First-principles data

When CuZn₆ in Fm3̄m is calculated with r²SCAN, the DOS within ~0.2 eV of E_F is 0.296 states/eV per atom.
We ran r²SCAN on CsRb₂TaSe₄ in I4̄2m (remark: without LO-TO splitting) and found that its highest optical phonon frequency at Γ is 269 cm^-1.
We ran LDA on KAgC₂ in P4/mmm ((110)-plane biaxial strain: -1.5%) (remark: without LO-TO splitting) and found that its highest optical phonon frequency at Γ is 2061 cm^-1. In experiments on unstrained KAgC2 (P4/mmm), the highest zone-centre phonon is 1963 cm⁻¹ (Raman).
When ordered In₁.₅Ga₀.₅S₃ in R3 is calculated with PBEsol, the minimum optical phonon frequency ω_min at the Γ point (imaginary modes negative) is 63.90 cm^-1.
We ran HSEsol on Cs₂SnHgI₆ in R3̄ and found that its mean atomic volume is 43.0 A^3/atom.
When Nb₂CSe₂ in R3̄m is calculated with r²SCAN+D3(BJ), the calculated bandgap is 0.00 eV.
When ordered Hg₀.₅Zn₀.₅S in I4̄2d (pressurized to 4.5 GPa) is calculated with MACE-MPA-0 (machine-learned potential) (remark: without LO-TO splitting), the highest optical phonon frequency at Γ is 328 cm^-1.
When Al2S2Se in I41md is calculated with HSE06, the elastic constant C33 is 54.20 GPa, the elastic constant C44 is 22.73 GPa, the ν_VRH is 0.221, the longitudinal sound speed in the polycrystalline material is 4.742 km/s, the shear sound speed (polycrystalline) is 2.838 km/s and the Debye temperature derived from elastic moduli is 321.2 K.